Cs2(UO2)2(SO4)3 (P-421m): calculated and measured properties

### Volume
| source | value | notes |
|---|---|---|
| DFT (r2SCAN) | 16.71 Å³/atom | calculated |
| expt. | 16.30 Å³/atom | 150 K, diffraction |

### Density
| source | value | notes |
|---|---|---|
| DFT (r2SCAN) | 4.73 g/cm³ | calculated |
| expt. | 4.74 g/cm³ | experimental density |